First-principles data

CuBiSe2 [Pnma], magnesium substitutional on copper, 25% Mg substitution | DFT-HSE06 | calculated widest gap near the Fermi level: 0.657 eV | calculated gap between filled and empty levels: 0.000 eV
Pb2Sn2S3Te [P-1] | DFT-HSE06 | calculated widest gap near the Fermi level: 0.334 eV | calculated gap between filled and empty levels: 0.334 eV
SrBi2S4 [Cmcm], oxygen substitutional on sulfur (next to 4 Bi), 1-in-16 replacement | DD-RSH-CAM (remark: doubtful: the cell's symmetry or starting geometry may have kept it from a lower structure) | calculated widest gap near the Fermi level: 1.497 eV | calculated gap between filled and empty levels: 1.497 eV
Pb7S2Se3Te2 [P-1] | DFT-HSE06 | calculated widest gap near the Fermi level: 0.871 eV | calculated gap between filled and empty levels: 0.871 eV
Sr2FeTaO6 [Fm-3m] | HSE12s (remark: not the ground state) | calculated widest gap near the Fermi level: 3.626 eV | calculated gap between filled and empty levels: 3.626 eV | largest spin moment on one atom: 4.341 μB; vs experiment: Sr2FeTaO6 (alloy, Pnma): band gap 2.08 eV (nanostructure, diffuse reflectance)
ordered CdSe0.75Te0.25 [P-4m2], chlorine substitutional on selenium (site 2 of 2), 1-in-12 replacement | r²SCAN+D4 | calculated widest gap near the Fermi level: 0.803 eV | calculated gap between filled and empty levels: 0.000 eV
Rb2CuBr3 [Pnma], chlorine substitutional on bromine (site 1 of 3), 1-in-24 replacement | r²SCAN+D3(BJ)-ATM | calculated widest gap near the Fermi level: 2.294 eV | calculated gap between filled and empty levels: 2.294 eV
low-cristobalite AlPO4 [C2221] | HSE06@PBE | calculated widest gap near the Fermi level: 7.495 eV | calculated gap between filled and empty levels: 7.495 eV; vs experiment: AlPO4 (phase not stated): optical gap 8.1 eV